First-principles data

MgZnO2 (C2/m), +3% biaxial strain in the (001) plane; rigid-ion Morse (force field); E_strain 16.42 meV atom⁻¹; mean in-plane stress (negative in compression) 8.811 GPa
CdHgZn3S5 (#160), +1.6% biaxial strain in the (0001) plane; WC; atomic volume 22.2 A^3/atom
chromium diselenide (#194), +1% biaxial strain in the (0001) plane; GW (G0W0 from PBE); theoretical direct gap Eg,dir 0.971 eV [observed: CrSe2 (1H (trigonal prismatic) monolayer, P63/mmc): band gap 0.75 eV (monolayer, film, nanostructure, scanning tunneling spectroscopy)]
cubic perovskite yttrium monoaluminate; SevenNet-l3i5 (machine-learned potential) (remark: without LO-TO splitting); top zone-centre optical mode 726 1/cm
CoAuSb4 (#12); rev-vdW-DF2; formation energy per atom 0.12 eV/atom
PbSnSe2 (#99); DFT (LDA) (remark: doubtful: the cell is unstable against strain in DFT); C11 28.70 GPa; C12 100.2 GPa; C13 28.97 GPa; C33 47.38 GPa; C44 -1.38 GPa
YScInN3 (#44); DFT-PBEsol (remark: doubtful); directional harmonic mean hole mass ⟨1/mh*⟩⁻¹ 0.649 m₀
LiMg2Zn (#225); MACE-MPA-0 (machine-learned potential); formation energy per atom -0.12 eV/atom
monoclinic BaBiO3 (C2/m), +1% uniaxial strain along [010]; DFT (r2SCAN); E_strain 0.747 meV atom⁻¹; tension-positive uniaxial stress 1.456 GPa
GaB3N2P2 (#156); DFT (LDA); atomic volume 11.6 A^3/atom
titanium(IV) oxide (#180), -1.5% biaxial strain in the (11-20) plane; hybrid DFT (HSE06); theoretical direct gap Eg,dir 5.223 eV [observed: unstrained TiO2 (anatase, I41/amd): smallest direct gap 3.5 eV]
barium aluminum tantalate (#225); GW (G0W0 from PBE); theoretical direct gap Eg,dir 5.206 eV